Simulation summary

1. CaYSeS [R3m]: SevenNet-0 (machine-learned potential) B$_{0}$ 67 GPa
2. Ca2N2S [C2/c]: MS-PBEl (remark: doubtful: it includes the strain energy of another functional's geometry) E$_{f}$ -1.03 eV per atom
3. Tl$_{6}$WO$_{12}$ [R$\bar{3}$, #148], +2.25% shear strain between [11-20] and [0001]: hybrid DFT (HSE06) threshold energy for strong absorption (10 per micrometer) 2.971 eV, spectral reflectance at 589 nm 21.54 %, 589 nm refractive index 2.726, k at 589 nm 0.120, 193 nm refractive index 1.703, k at 193 nm 1.344
4. Cs$_{2}$TlCl$_{3}$ [Immm, #71]: DFT-LDA volume per atom 35.3 A^3/atom
5. Mg$_{2}$MnSe$_{3}$ [Imm2, #44], at 4 GPa: DFT (PBEsol) electron effective mass m* 1.73 mₑ
6. Ti3Nb4N7 [R-3m]: optB88-vdW D(E) averaged from about 0.4 eV below to about 0.4 eV above E$_{F}$ 0.463 states/eV per atom
7. AgCu2S2O10 [C2/m]: DFT (r2SCAN) length of lattice vector a 7.430 Å, unit cell dimension b 6.540 Å, unit cell dimension c 8.078 Å, ρ 4.236 g/cm^3, average distance from each atom to its closest neighbor 1.565 Å, conventional-cell β 113.5 deg
8. V5Mo3 [P4/mmm]: OFR2 volume per atom 13.9 A^3/atom
9. Mg$_{2}$AgBr$_{5}$ [Cmcm, #63]: PBE0-1/3 computed E$_{g}$ 5.01 eV
10. AuRhS$_{2}$ [P2/c, #13]: hybrid DFT (HSE06) E$_{f}$ -0.52 eV per atom
11. NpN$_{2}$ [Fm$\bar{3}$m, #225]: DFT (PBEsol) D(E) averaged from about 0.2 eV below to about 0.2 eV above E$_{F}$ 1.167 states/eV per atom, mean magnitude of the group velocity on the Fermi surface 1.199 10⁵ m/s, near-E$_{F}$ spin polarization 96.40 %, Voigt–Reuss–Hill shear modulus 106.3 GPa, Young's modulus E in the Hill approximation 281.2 GPa, C11 503.2 GPa
12. MoPdTe$_{4}$ [P2$_{1}$/c, #14]: DFT (PBEsol) E$_{f}$ -0.20 eV per atom
13. Ga$_{2}$SiSe [I$\bar{4}$2d, #122], +1.5% shear strain between [100] and [001]: hybrid DFT (HSE06) (remark: doubtful: two programs disagree under PBEsol) shortest Ga–X distance (X in the first shell) 2.381 Å
14. RbTlZn2Bi2 [P-3m1]: PET-OMat-S (machine-learned potential) E$_{f}$ -0.09 eV per atom
15. Pt3Fe4 [R3]: DFT (r2SCAN) ρ 13.96 g/cm^3, average distance from each atom to its closest neighbor 2.578 Å, length of lattice vector a 7.048 Å, unit cell dimension c 6.706 Å, average distance from the Fe site to its 12 nearest neighbors 2.687 Å
16. InBP$_{2}$ [P3m1, #156], -1.5% biaxial strain in the (0001) plane: DFT (r2SCAN) length of lattice vector a 3.591 Å, unit cell dimension c 12.67 Å, ρ 4.401 g/cm^3, average distance from each atom to its closest neighbor 2.165 Å, shortest P–X distance (X in the first shell) 1.954 Å, maximum distance from P to its first-shell neighbors 2.461 Å
17. palmierite-type Ba$_{3}$Nb$_{2}$O$_{8}$, +1% biaxial strain in the (0001) plane: hybrid DFT (HSE06) computed minimum vertical band gap 6.196 eV
18. Au$_{4}$Ag$_{2}$Li$_{3}$ [C2/m, #12]: DFT (r2SCAN) D(E) averaged from about 0.2 eV below to about 0.2 eV above E$_{F}$ 0.236 states/eV per atom
19. Pt$_{2}$ZnGe$_{2}$ [P$\bar{3}$m1, #164], at 2 GPa: DFT (r2SCAN) length of lattice vector a 4.306 Å, unit cell dimension c 5.155 Å, ρ 12.05 g/cm^3, average distance from each atom to its closest neighbor 2.536 Å, shortest Pt–X distance (X in the first shell) 2.503 Å, maximum distance from Pt to its first-shell neighbors 2.665 Å
20. MnAu$_{4}$CuGa$_{2}$ [P4/mmm, #123]: rMS-RPBEl (remark: not the ground state; doubtful: it includes the strain energy of another functional's geometry) E$_{f}$ -0.20 eV per atom
21. anticotunnite Li$_{2}$O, at 4 GPa: DFT (PBEsol) computed E$_{g}$ 6.12 eV [experimental value: Li2O (Fm-3m) at ambient pressure: band gap = 8.0 eV]
22. VSeS [Pm, #6], spins ferromagnetic: vdW-DF-C09 D(E) averaged from about 0.4 eV below to about 0.4 eV above E$_{F}$ 0.595 states/eV per atom, near-E$_{F}$ spin polarization -8.85 %, maximum site-projected spin moment 0.678 Bohr magnetons
23. ZrTiIr [Imma, #74], +1% biaxial strain in the (001) plane: PET-MAD-S 1.6 (machine-learned potential) volume per atom 18.0 A^3/atom
24. Sr$_{2}$NiWO$_{6}$ [I4/m, #87], -2% uniaxial strain along [001]: vdW-DF-cx net spin moment 0.20 Bohr magnetons per atom
25. OI2 [I41/amd], at 0.5 GPa: DFT-LDA D(E) averaged from about 0.4 eV below to about 0.4 eV above E$_{F}$ 0.714 states/eV per atom
26. Ag2ZnSnS4 [I-42m]: hybrid DFT (HSE06) (remark: doubtful: it includes the strain energy of another functional's geometry) E$_{f}$ -0.47 eV per atom
27. PbGe$_{2}$SSe$_{2}$ [P3m1, #156]: hybrid DFT (HSE06) computed minimum vertical band gap 0.340 eV
28. Ti$_{5}$Sn$_{3}$ [P6$_{3}$/mcm, #193]: SOGGA D(E) averaged from about 0.4 eV below to about 0.4 eV above E$_{F}$ 0.914 states/eV per atom
29. K$_{2}$CdGeO$_{4}$ [I$\bar{4}$, #82]: hybrid DFT (HSE06) volume per atom 17.1 A^3/atom
30. Sr$_{2}$ZrSnO$_{6}$ [Fm$\bar{3}$m, #225]: hybrid DFT (HSE06) (remark: doubtful) hole conductivity effective mass (directional harmonic mean) 1.182 mₑ
31. CoPt$_{4}$ [I4/mmm, #139], -1.6% biaxial strain in the (001) plane: DFT (PBEsol) (001) out-of-plane strain 1.933 %
32. In$_{4}$Al$_{3}$N$_{6}$Sb [R3m, #160]: PET-OMAD-S (machine-learned potential) volume per atom 15.3 A^3/atom